crystal	symmetry	method	PBEsol Reuss bulk modulus KR at 300 K [GPa]	experimental value
NiHg3In	R-3m, no. 166	PBEsol, Reuss's bound at 300 K	68.2	-
Zr2CSe MAX phase	P63/mmc, no. 194	PBEsol, Reuss's bound at 300 K	160	-
CaNbN2	R-3m, no. 166	PBEsol, Reuss's bound at 300 K	196	-
ZrSb	P213, no. 198	PBEsol, Reuss's bound at 300 K	111	-
Y2ScTc	Pnma, no. 62	PBEsol, Reuss's bound at 300 K	63	-
zinc-blende BP	F-43m	PBEsol, Reuss's bound at 300 K	165	bulk modulus 170 GPa (zincblende)
monoclinic RuP4	-	PBEsol, Reuss's bound at 300 K	160	-
HfTiPt6	P4/mmm, no. 123	PBEsol, Reuss's bound at 300 K	252.4	-
Li5Pd4Zn2Ga7	P-3m1	PBEsol, Reuss's bound at 300 K	82.7	-
Zr2RuSi2	C2/m, no. 12	PBEsol, Reuss's bound at 300 K	166.7	-
MoP	P-6m2, no. 187	PBEsol, Reuss's bound at 300 K	227	bulk modulus 213 GPa (WC-type hexagonal, powder, 300 K, high-pressure synchrotron XRD)
Ca3Pd2Zn4Ga5	Immm, no. 71	PBEsol, Reuss's bound at 300 K	65.6	-